DFT results

* TlGeAsO6 [P-31c, #163], (10-12) surface plane: HSE06, as a correction to r²SCAN+rVV10 HSE06 ionisation potential (IP) 9.14 eV, HSE06 electron affinity 6.64 eV
* Y3Ni7B2 [Cmmm, #65]: DFT (r2SCAN) ΔH_f -0.37 eV per atom
* CaY15NiIn15O48 [P1, #1]: hybrid DFT (HSE06) density ρ 6.39 g/cm^3, decomposition energy ΔE_d (compound minus competing phases) 70 meV atom⁻¹
* VIrSi [F-43m], (110) surface: DFT (r2SCAN) surface energy γ 2.63 J/m2
* PbHf7Zr8O32 [I-42m, #121]: DFT (r2SCAN) computed band-gap energy 3.18 eV
* Ba3GeO4 [R3m, #160]: DFT (r2SCAN) density ρ 5.81 g/cm^3, decomposition energy ΔE_d (compound minus competing phases) 56 meV atom⁻¹, cohesive energy per atom 5.20 eV per atom
* Th3ZrTiN5 [Cm, #8]: DFT (PBEsol) Wulff-averaged surface energy 1.26 J/m2, dominant facet family's share of the equilibrium crystal shape (ECS) area 59 %, degree of flatness of the equilibrium particle shape 1, elongation of the equilibrium morphology 1.12, sphericity of the equilibrium crystal shape 0.84, energy of formation of a 5 nm nanocrystal -1.465 eV per atom
* Nb10O23 [P-1, #2], (001) surface plane: DFT (r2SCAN) vacuum work function 3.26 eV
* diyttrium carbide [R-3m, #166]: DFT (LDA) cell volume per atom 21.6 Å3/atom [lab value: volume 22.71 Å³/atom (diffraction)]
* RuOsTe4 [P2_1/c, #14]: r²SCAN+rVV10 total magnetic moment per atom 0.00 μB/atom
* BaSr2BiI2Br [P4/mmm, #123]: DFT (r2SCAN) incompressibility 24 GPa
* Zn8Be4Sn5Si7N24 [P1]: hybrid DFT (HSE06) computed band-gap energy 3.52 eV
* 8H-SiC [P63mc], (11-20) surface: r²SCAN+rVV10 valence band maximum below the vacuum level 5.60 eV [lab value: SiC (cubic, F-43m): ionisation energy 7 eV (photoemission threshold)]
* Ni6IrPd [Fm-3m]: DFT (r2SCAN) incompressibility 207 GPa
* Na12Nb4O15(O2) [P1, #1]: DFT (r2SCAN) density ρ 3.80 g/cm^3, decomposition energy ΔE_d (compound minus competing phases) 48 meV atom⁻¹, cohesive energy per atom 4.95 eV per atom
* Ba2HfSe4 [Cmce]: r²SCAN+rVV10 rigidity modulus 21 GPa, Young's modulus 55 GPa